Simulation summary

With HISS, we obtain for ZrNiSi (Imma) a theoretical energy band gap of 0.0 eV.
Calculations on GaB3N4 (P-43m) with HSE06 yield a theoretical energy band gap of 5.0 eV.
Calculations on AgAuN4Te2 (P-1) with HLE17 yield a theoretical energy band gap of 0.4 eV.
Calculations on GaGeIO6 (P312) with HSE06 yield a theoretical energy band gap of 2.4 eV.
With HISS, we obtain for RhGaS (Pmn21) (+1% uniaxial strain along [010]) a theoretical energy band gap of 1.1 eV.
Calculations on Sc2CuAgSn2S6 (Cm) with HSE06 yield a theoretical energy band gap of 1.5 eV.
Calculations on cubic boron monophosphide (-1.2% uniaxial strain along [001]) with PBEsol yield a theoretical energy band gap of 0.9 eV. In experiments on unstrained BP (adamantine, F-43m), the band gap is 2.0 eV (300 K).
Calculations on stannite Cu2CdSiTe4 (I-42m) with LDA yield a theoretical energy band gap of 0.3 eV.
With HSE06, we obtain for Cs4Ca2TeS3 (Cm) a theoretical energy band gap of 3.2 eV.
Calculations on HgZn3Se2Te2 (P3m1) (+3% uniaxial strain along [11-20]) with TPSSh yield a theoretical energy band gap of 0.4 eV.
Calculations on ZrTa3Si3GeTe4 (Cm) with HSE06+D3(BJ) yield a theoretical energy band gap of 0.0 eV.
With HSE06, we obtain for IrPt3Rh4 (R-3m) (at 3 GPa) a theoretical energy band gap of 0.0 eV.
Calculations on Sr2ZnO2Br2 (C2/m) (+1% biaxial strain in the (100) plane) with LDA yield a theoretical energy band gap of 3.7 eV.
Calculations on HgGaBr4 (P-1) (at 6 GPa) with B1WC yield a theoretical energy band gap of 3.3 eV.
Calculations on CuGaC4PN3 (R3m) with DD-r²SCANH yield a theoretical energy band gap of 6.1 eV.
With HSE06, we obtain for Sr2SnO4 (Cmce) a theoretical energy band gap of 4.6 eV. Experimentally, it has an optical gap of 4.6 eV (roughly, at an unstated temperature, by optical absorption).
With HSE12, we obtain for Au4CaSb2 (R-3m) a theoretical energy band gap of 0.0 eV.
Calculations on Na2Ga2OSe3 (C2) with HSE06 yield a theoretical energy band gap of 2.8 eV.
With RS-DDH, we obtain for rock-salt AgCl (Fm-3m) (+1.6% uniaxial strain along [111]) a theoretical energy band gap of 2.9 eV. Measurements on unstrained AgCl (Fm-3m) find a band gap of 3.2 eV (298 K).
Calculations on Hf2Si2TeSe (P4mm) with HSE06 yield a theoretical energy band gap of 0.0 eV.
With LDA, we obtain for InAlAsSb (Pmm2) (remark: doubtful: the gap is so narrow that the bands may be crossed or inverted) a theoretical energy band gap of 0.1 eV.
Calculations on Mg3Zn5S8 (P3m1) with HSE06 yield a theoretical energy band gap of 3.5 eV.
Calculations on AgSbSn (Pmc21) with r²SCAN+D3(BJ) yield a theoretical energy band gap of 0.0 eV.
Calculations on AuCoP (P4/nmm) with LDA (VWN) yield a theoretical energy band gap of 0.0 eV.
With HSE12, we obtain for SrBi2HfO6 (R3) (at 9 GPa) a theoretical energy band gap of 4.5 eV.
Calculations on Zr3PtRh2Zn3 (P-62m) with HSE06 yield a theoretical energy band gap of 0.0 eV.
Calculations on CdHg4SeTe4 (R3m) (+4.5% biaxial strain in the (11-20) plane) with HSE06 yield a theoretical energy band gap of 0.0 eV.
Calculations on Rb2PdH2 (I4/mmm) with sX-LDA yield a theoretical energy band gap of 1.7 eV.
With PBEsol, we obtain for Na2CuGaF6 (C2/m) (on the lattice of Ag2CuGaF6) a theoretical energy band gap of 2.4 eV.
With r²SCAN-L, we obtain for Mg4NiRh (Cmmm) (-2% biaxial strain in the (010) plane) a theoretical energy band gap of 0.0 eV.
With rSCAN, we obtain for Al2S2Se (Imm2) a theoretical energy band gap of 1.6 eV.
Calculations on CsLiZrF6 (P312) with SCAN0 yield a theoretical energy band gap of 10.4 eV.